GGA-PBEsol gives ordered Mo0.5W0.5C (P-6m2) (on the lattice of TaWC2) a mean nearest-neighbor separation of 2.220 Å and an average distance from the Mo site to its 6 nearest neighbors of 2.221 Å. GGA-PBEsol predicts that rock-salt HfN (at 12 GPa) has an average volume per atom of 10.9 Å3/atom. In the lab, HfN (Fm-3m) at ambient pressure shows a volume of 11.53 Å³/atom (diffraction).